Computed values

Calculations on barium disilicide [P6/mmm] with hybrid DFT (HSE06) (remark: without LO-TO splitting) yield a highest optical phonon frequency at Γ of 448 1/cm. Measurements on BaSi2 (orthorhombic, Pnma) find a highest zone-centre phonon of 486 cm⁻¹ (film, Raman microscopy).